DFT results

At the DFT-r2SCAN level, LiScNiPb (space group F-43m) shows an atomic volume of 16.2 Å³ per atom.
According to DFT-r2SCAN, CrBa2N3 (space group Cmce) has an atomic volume of 18.0 Å³ per atom.
At the DFT-r2SCAN level, Ag5Pb2O6 (space group P-31m) shows an atomic volume of 15.2 Å³ per atom. Measurements on it find a volume of 15.13 Å³/atom (diffraction).
According to r2SCAN+rVV10, Y6Si2AsTe3 (space group C2/m) has an atomic volume of 27.0 Å³ per atom.
According to DFT-r2SCAN, Ir4La3P4 (space group Immm) has an atomic volume of 18.7 Å³ per atom.
At the r2SCAN+rVV10 level, PtO2 (space group R-3m) shows an atomic volume of 13.5 Å³ per atom.
At the DFT-r2SCAN level, HgMgS2 (space group P3m1) shows an atomic volume of 24.3 Å³ per atom.
According to DFT-r2SCAN, PbBi3O7 (space group C2221) has an atomic volume of 15.3 Å³ per atom.